Calculated properties

- In5N2P2As [R3m]: DFT (r2SCAN) ρ_calc 5.600 g/cc, ⟨d_NN⟩ 2.340 Å, a 3.933 Å, unit-cell parameter c 49.07 Å, mean radius of the first coordination shell around the indium site 2.391 Å
- ordered Hg0.8Zn0.2S0.2Se0.8 [R3m]: Stillinger-Weber (force field) min. optical phonon freq. at Γ (imag. as negative) 26.16 cm⁻¹
- Hf2InS [R3m]: hybrid DFT (HSE06) (remark: doubtful: it includes the strain energy of another functional's geometry) enthalpy of formation -0.81 eV/atom
- Cd2SiO4 [Fddd]: DFT (PBEsol) enthalpy of formation -1.88 eV/atom
- Y6SbAs3Se2 [C2]: hybrid DFT (HSE06) volume per atom 25.1 Å^3/atom
- PbCdS2 [P4/mmm]: DFT (PBEsol) volume per atom 22.6 Å^3/atom
- indium(III) antimonide: DFT (r2SCAN) (remark: without LO-TO splitting) highest Γ-point phonon frequency 174 cm⁻¹; vs experiment: highest zone-centre phonon = 184.8 cm⁻¹
- ordered Na1.25Li0.75S [Pm]: hybrid DFT (HSE06) mean separation ⟨d⟩ between lithium and its 3 closest neighbors 2.482 Å, mean separation ⟨d⟩ between sodium and its 3 closest neighbors 2.792 Å
- ordered Cu2Al0.5Ga0.5S3 [Cm]: DFT (r2SCAN) ρ_calc 4.142 g/cc, ⟨d_NN⟩ 2.258 Å, a 6.467 Å, b lattice parameter 11.16 Å, unit-cell parameter c 6.466 Å, lattice angle β of the conventional cell 111.1 deg
- InScMgSi [Pmmm]: DFT (PBEsol) enthalpy of formation -0.35 eV/atom
- HfMoC [Fmmm]: PET-OMat-S (machine-learned potential) min. optical phonon freq. at Γ (imag. as negative) 93.56 cm⁻¹
- MgZn4S4Te [P1]: OFR2 (remark: doubtful: it includes the strain energy of another functional's geometry) enthalpy of formation -0.90 eV/atom
- IrPt [Pmmn]: BEEF-vdW volume per atom 15.3 Å^3/atom
- MoTaC2 [P-6]: DFT (PBEsol) (remark: doubtful: two programs disagree under PBEsol) single-crystal elastic constant C33 650.6 GPa
- rocksaline MoMgN2, (10-10) in-plane biaxial strain of -4.5%: SevenNet-0 (machine-learned potential) volume per atom 9.5 Å^3/atom; vs experiment: unstrained MoMgN2 (P63/mmc): volume = 9.68 Å³/atom (298 K, diffraction)
- VW2TaP4 [P-6m2]: DFT (PBEsol) single-crystal elastic constant C33 464.2 GPa, single-crystal elastic constant C44 209.2 GPa, Poisson's ratio (Hill) 0.238, longitudinal wave speed c_L in a polycrystal 6.311 km/s, isotropic aggregate V_S 3.699 km/s, Debye characteristic temperature from elastic data 504.1 K
- CoMn3 [Pm-3m], keeping the Mn3Ir lattice: DFT (r2SCAN) ⟨d_NN⟩ 2.766 Å, average distance from the Co site to its 12 nearest neighbors 2.766 Å
- ordered Mg0.5Cd0.25Zn0.25O [P-42m]: r²SCAN+D3(BJ)-ATM reciprocal of the direction-averaged inverse hole effective mass 0.883 m₀
- Sn3Si2 [R-3m]: HSEsol+SOC calculated bandgap energy 0.00 eV
- PtCu2Nb [P4/mmm]: rev-vdW-DF2 (remark: doubtful: it includes the strain energy of another functional's geometry) enthalpy of formation 0.01 eV/atom
- Hf4RuCo [I422]: DFT (r2SCAN) density of states N(E) averaged over approximately E_F ± 0.2 eV 0.806 states/eV per atom
- GaAuSTe [I212121]: HISS calculated smallest direct gap 1.002 eV, reciprocal of the direction-averaged inverse hole effective mass 0.216 m₀
- Al4P2AsSb [Pmm2]: PBEsol+D3(BJ)-ATM+SOC highest zone-center phonon frequency of the computed cell 414.2 cm⁻¹
- ordered Ge0.5Si0.5S2 [I-4]: DFT (PBEsol) (remark: without LO-TO splitting) highest Γ-point phonon frequency 522 cm⁻¹